First-principles data

With r2SCAN, we obtain for LaYIn2 (Fm-3m) a bulk modulus of 56 GPa. Calculations on Nb3Ru (Pm-3n) with r2SCAN yield a bulk modulus of 218 GPa. Calculations on TlBiO4 (Fdd2) with r2SCAN yield a bulk modulus of 117 GPa. With r2SCAN, we obtain for Re2Tc5Os2Ge (Amm2) a bulk modulus of 331 GPa. Calculations on Cr5ZnN2 (C2/m) with r2SCAN yield a bulk modulus of 130 GPa. Calculations on Ca3LaNi2Co2N4 (P-4) with r2SCAN yield a bulk modulus of 113 GPa. Calculations on LiMn5Te6 (P-31m) with r2SCAN yield a bulk modulus of 49 GPa. With r2SCAN, we obtain for MoP (P-6m2) a bulk modulus of 230 GPa. Experiment gives it a bulk modulus of 213 GPa (WC-type hexagonal, powder, 300 K, high-pressure synchrotron XRD). Calculations on Be9BO9N (Pmm2) with r2SCAN yield a bulk modulus of 237 GPa. Calculations on YB6 (Pm-3m) with r2SCAN yield a bulk modulus of 180 GPa. In experiments on it, the bulk modulus is 165.9 GPa (cubic CaB6-type, 300 K, synchrotron X-ray diffraction in diamond anvil cell). Calculations on NiPdGe (Pnma) with r2SCAN yield a bulk modulus of 178 GPa. Calculations on LiCuZnIn2Te5 (P1) with r2SCAN+rVV10 yield a bulk modulus of 40 GPa.